Computed values

When chalcopyrite MgSiN2 (I-42d) (+2.4% biaxial strain in the (001) plane, other dimensions held) is calculated with HSE06@PBE, the computed electronic band gap is 4.77 eV. Experiment gives unstrained MgSiN2 (wurtzite-type superstructure, orthorhombic, Pna21) a band gap of 5.6 eV (powder, X-ray absorption and emission spectroscopy).
We ran DFT-PBEsol on CaMgCu₂Sb₂ (P-3m1) and found that its atomic volume is 20.5 Å³ per atom.
When Ir₃NiCu₂ (P4mm) is calculated with PET-OMat-S (machine-learned potential), the Voigt–Reuss–Hill shear modulus is 106.9 GPa, the Young's modulus (Voigt–Reuss–Hill average) is 277.1 GPa, the C11 is 401.0 GPa, the C12 is 140.6 GPa, the C13 is 181.3 GPa and the C33 is 257.3 GPa.
We ran PET-MAD-S 1.6 (machine-learned potential) on In₆AlP₂Sb₅ (R3m) and found that its lowest optical phonon frequency at Γ (imaginary shown as negative) is 21.95 1/cm.